Crystal & Space group & System & Method & Remark & Result & measured \\
\hline
PbF2 & Fm-3m & - & HSE06@PBE & - & theoretical E$_g$^dir 5.893 eV & band gap 5.0 eV (CaF2 type, approximate) \\
Cd$_2$SSe & P$\bar{6}$m2 & under biaxial strain of -1.2% in the (0001) plane & DFT (PBEsol) & - & E$_{strain}$ 2.366 meV atom⁻¹; average in-plane stress (σ$_{xx}$ + σ$_{yy}$)/2 (tensile > 0) -1.480 GPa & - \\
RuCoNi$_2$Si$_8$ & R$\bar{3}$m & - & DFT (PBE) & - & atomic volume 14 Å^3/atom & - \\
wurtzite SiGe & P63mc & - & DFT (PBE) & - & modulus of rigidity (Hill average) 55.75 GPa; VRH-averaged elastic modulus E 133.7 GPa; relative energy vs. the Imm2 polymorph 21.77 meV atom⁻¹; isotropic Poisson ratio (VRH) 0.199; hardness (Vickers, empirical estimate) 8.418 GPa & - \\
AlGa$_2$Sb$_3$ & Imm2 & at a pressure of 8 GPa & DFT (PBEsol) & - & Debye temperature from elastic constants 263.9 K & - \\
Ga$_4$TeSe$_3$ & P3m1 & - & RPBE+D3 & - & atomic volume 27 Å^3/atom & - \\
RbLiTa2O6 & R3m & - & DFT (PBEsol) & - & atomic volume 13 Å^3/atom & - \\
Ti$_3$SiO$_8$ & P2/m & ε$_{biax}$ = -3.6% in the (001) plane, all other strains zero & HSE03 & - & theoretical E$_g$^dir 2.994 eV & - \\
ilmenite-type LiNbO$_3$ & R$\bar{3}$ & - & SevenNet-l3i5 (machine-learned potential) & - & atomic volume 12 Å^3/atom & volume 11.26 Å³/atom (diffraction) \\
GeO$_2$ & P6$_3$/mmc & - & DFT (PBEsol) & - & m$_e$* 0.30 m₀ & - \\
Ni5Pd3 & I4/mmm & -0.5% biaxial strain in the (001) plane & DFT (PBE) & - & atomic volume 13 Å^3/atom & - \\
HfZrSnSiO$_8$ & Pmmm & [010], [100] shear strain component = +6.75% & DFT (PBEsol) & - & E$_{strain}$ 22.24 meV atom⁻¹; τ 9.243 GPa & - \\
Ca2OsH6 & Fm-3m & - & DFT (PBEsol) & - & ρ$_{calc}$ 5.011 g/cm^3; average nearest-neighbor distance 1.901 angstrom; lattice parameter a 7.156 angstrom; average nearest-neighbor distance at the 12-coordinate Ca site 2.531 angstrom & - \\
Hf$_2$Zr$_3$S$_7$Se$_3$ & P3m1 & under biaxial strain of -1.5% in the (0001) plane & rev-vdW-DF2 & - & lattice parameter a 3.618 angstrom; c-axis lattice parameter 29.78 angstrom; ρ$_{calc}$ 5.372 g/cm^3; average nearest-neighbor distance 2.571 angstrom; d$_{min}$(Se–first shell) 2.663 angstrom; maximum first-shell Se–neighbour separation r$_{max}$ 2.683 angstrom & - \\
HfTiO$_4$ & P$\bar{4}$2$_1$m & under uniaxial strain of +1% in the [100] direction & DFT (PBE) & doubtful & m$_e$* 3.29 m₀ & - \\
Al$_8$P$_5$As$_3$ & Pm & - & PBE+D3(BJ) & - & theoretical band-gap energy 1.8 eV & - \\